First-principles data

Q: What does r²SCAN+rVV10 give for cotunnite-type tin(II) chloride (#62)?
A: The volume is 26 Å³ per atom.
In the lab, it shows a volume of 26.49 Å³/atom (diffraction).

Task: estimate the r²SCAN+rVV10 result for ThOs (#221).
Answer: volume 22 Å³ per atom

Task: estimate the r²SCAN result for Rb2PtH4 (#139).
Answer: volume 21 Å³ per atom

Task: estimate the HSE result for SrTi(BO3)2 (R-3).
Answer: volume 11 Å³ per atom

Task: estimate the r²SCAN result for V2OsSi (#40).
Answer: volume 13 Å³ per atom

Q: What does r²SCAN+rVV10 give for AuCrS2 (R-3m)?
A: The volume is 19 Å³ per atom.
Measurements on AuCrS2 (R3m) find a volume of 18.78 Å³/atom (diffraction).

Task: estimate the r²SCAN+rVV10 result for ZrCl4 (C2/m).
Answer: volume 26 Å³ per atom
When ZrCl4 (P2/c) is measured, the volume is 27.82 Å³/atom (diffraction).

Task: estimate the r²SCAN result for MgMn2H (#119).
Answer: volume 13 Å³ per atom

Q: What does r²SCAN give for bromargyrite (silver(I) bromide)?
A: The volume is 24 Å³ per atom.
Experimentally, it has a volume of 24.04 Å³/atom (diffraction).

Task: estimate the r²SCAN result for KScTe2 (#166).
Answer: volume 33 Å³ per atom

Q: What does r²SCAN give for Mg5Ga2Sn (#123)?
A: The volume is 20 Å³ per atom.

Q: What does r²SCAN give for Rb8Hf4AsF21 (#156)?
A: The volume is 19 Å³ per atom.

Task: estimate the r²SCAN+rVV10 result for NiNbTe2 (Pmna).
Answer: volume 23 Å³ per atom

Q: What does r²SCAN+rVV10 give for YAgHg (P-6m2)?
A: The volume is 22 Å³ per atom.

Q: What does r²SCAN give for LiMg2Si (#225)?
A: The volume is 18 Å³ per atom.

Q: What does r²SCAN give for ScNiPd4H4 (#65)?
A: The volume is 10 Å³ per atom.

Q: What does r²SCAN+rVV10 give for Ti3TaC2N2 (R-3m)?
A: The volume is 10 Å³ per atom.

Task: estimate the GGA-PBE result for LiMgCuSi2 (R3m).
Answer: volume 16 Å³ per atom

Q: What does r²SCAN give for Y3PS3 (#214)?
A: The volume is 25 Å³ per atom.

Q: What does GGA-PBE give for YMgTl2 (#225)?
A: The volume is 26 Å³ per atom.

Task: estimate the r²SCAN+rVV10 result for lithium orthoniobate (Li3NbO4) (#63).
Answer: volume 9 Å³ per atom
Measurements on Li3NbO4 (C2/m) find a volume of 9.39 Å³/atom (20 K, diffraction).

Q: What does r²SCAN give for Os4PtBe3 (P4/mmm)?
A: The volume is 12 Å³ per atom.

Q: What does r²SCAN give for Pt2BeGa2Si (#160)?
A: The volume is 16 Å³ per atom.

Task: estimate the r²SCAN result for Zr3In2Pb3C2 (#166).
Answer: volume 21 Å³ per atom